Computed values

We ran r2SCAN on Al$_4$SiC$_4$ [Pnma] and found that its calculated minimum vertical gap between the valence and conduction bands is 1.61 eV. Measurements on Al4SiC4 (hexagonal wurtzite-type Al4SiC4, P63mc) find a smallest direct gap of 3.2 eV (phase modulated spectroscopic ellipsometry).
When MgAgLaSe$_3$ [C2/m] is calculated with r2SCAN, the calculated minimum vertical gap between the valence and conduction bands is 1.66 eV.
When magnesium carbodiimide (MgCN$_2$) [P6$_3$/mmc] is calculated with HSE06, the calculated minimum vertical gap between the valence and conduction bands is 5.37 eV.
When GaPt$_2$Se$_5$F [C2/m] is calculated with r2SCAN+rVV10, the calculated minimum vertical gap between the valence and conduction bands is 0.88 eV.
We ran HSE06 on MgSiO3 [C2/m] and found that its calculated minimum vertical gap between the valence and conduction bands is 6.35 eV. In the lab, MgSiO3 (enstatite, Pbca) shows a band gap of 8.8 eV (300 K, normal-incidence specular reflectance).
We ran HSE06 on Ti$_5$Zr$_3$Fe$_3$Li$_4$Na$_9$O$_{27}$ [P3] and found that its calculated minimum vertical gap between the valence and conduction bands is 3.33 eV.
When manganese monoxide (MnO) [I$\bar{4}$m2] is calculated with HSE06, the calculated minimum vertical gap between the valence and conduction bands is 1.93 eV, the theoretical density is 4.50 g cm⁻³ and the decomposition energy (negative if stable) is -105 meV/atom. Measurements on MnO (manganosite, Fm-3m) find a density of 5.36 g/cm³.
When BiAuKRb [Pbcm] is calculated with HSE06, the calculated minimum vertical gap between the valence and conduction bands is 1.53 eV and the bandgap calculated with spin–orbit coupling (SOC) is 1.36 eV.
We ran LAK on PtRuO4 [I41md] and found that its calculated minimum vertical gap between the valence and conduction bands is 0.71 eV.
When CuYBaO$_3$ [Pnma] is calculated with r2SCAN, the calculated minimum vertical gap between the valence and conduction bands is 2.73 eV.
When Ti2Si2O7 [P21/c] is calculated with r2SCAN+U, the calculated minimum vertical gap between the valence and conduction bands is 2.17 eV.
We ran HSE06 on half-Heusler TiFeTe and found that its calculated minimum vertical gap between the valence and conduction bands is 2.63 eV.
When Mo$_2$OBr$_2$Cl$_4$ [P$\bar{1}$] is calculated with HSE06, the calculated minimum vertical gap between the valence and conduction bands is 1.57 eV.
We ran HSE06 on FeSr$_2$H$_6$ [Fm$\bar{3}$m] and found that its calculated minimum vertical gap between the valence and conduction bands is 3.78 eV.
When MgO [P42/mnm] is calculated with r2SCAN, the calculated minimum vertical gap between the valence and conduction bands is 4.17 eV. In the lab, MgO (Fm-3m) shows a band gap of 7.7 eV (direct, optical).
When Cs3LiInSn2Bi [P212121] is calculated with HSEsol, the calculated minimum vertical gap between the valence and conduction bands is 1.33 eV, the bandgap calculated with spin–orbit coupling (SOC) is 1.31 eV, the theoretical density is 4.54 g cm⁻³ and the decomposition energy (negative if stable) is 89 meV/atom.
When MoGaYO$_6$ [P2$_1$/c] is calculated with r2SCAN, the calculated minimum vertical gap between the valence and conduction bands is 2.98 eV.
We ran HSE06 on chalcopyrite CuBS$_2$ and found that its calculated minimum vertical gap between the valence and conduction bands is 2.76 eV. Measurements on CuBS2 (I-42d) find an optical gap of 3.61 eV (at an unstated temperature, by diffuse reflectance, on a powder).
We ran r2SCAN+U on tetragonal CuMgO₂ [P4/mmm, No. 123] and found that its calculated minimum vertical gap between the valence and conduction bands is 1.72 eV.
When VSiF$_7$ [P$\bar{1}$] is calculated with r2SCAN+U+rVV10, the calculated minimum vertical gap between the valence and conduction bands is 1.34 eV.
When CuSc2TaN4 [Pbcn] is calculated with r2SCAN, the calculated minimum vertical gap between the valence and conduction bands is 1.48 eV.
We ran HSE06 on KBaAuTe [P4/nmm] and found that its calculated minimum vertical gap between the valence and conduction bands is 2.41 eV and its bandgap calculated with spin–orbit coupling (SOC) is 1.95 eV.
We ran r2SCAN+U on MoNi$_3$O$_6$ [C2] and found that its calculated minimum vertical gap between the valence and conduction bands is 2.04 eV.
When Ca$_4$LiB$_3$N$_6$ [Im$\bar{3}$m] is calculated with HSE06, the calculated minimum vertical gap between the valence and conduction bands is 4.19 eV.